DFT results

Crystal	Space group	System	Method	Volume [Å³/atom]	expt.
NaLiSc₂S₄	P3m1	-	PBEsol	18.7	-
beta-indium monoselenide	P6₃/mmc	-	SevenNet-l3i5+D3(BJ) (machine-learned potential)	29.9	-
TaV2Mo2Si10	I4/mmm	-	r2SCAN	13.3	-
In2AlP3	C2/m	+2.25% biaxial strain in the (001) plane	r2SCAN	20.1	-
Bi₂CN₂O₂	P6₃/mmc	-	LDA	15.4	-
ZnPbTi₄N₂	P6̄m2	-0.8% biaxial strain in the (0001) plane	LDA	13.3	-
Pd₃Al	Cmmm	-	LDA	14.0	-
Ta₃NbMo₄	P4/mmm	-	mBEEF	16.2	-
L10 NiFe	P4/mmm	-	EAM (force field)	11.3	volume = 11.49 Å³/atom (diffraction)
chalcopyrite CdGeAs2	I-42d	+0.75% biaxial strain in the (110) plane	r2SCAN	25.6	-
Mg₂SnSiN₄	I4̄	-1% uniaxial strain along [001]	MACE-MPA-0 (machine-learned potential)	12.6	-
HfTiNbPb	P4mm	-	HSE06	20.0	-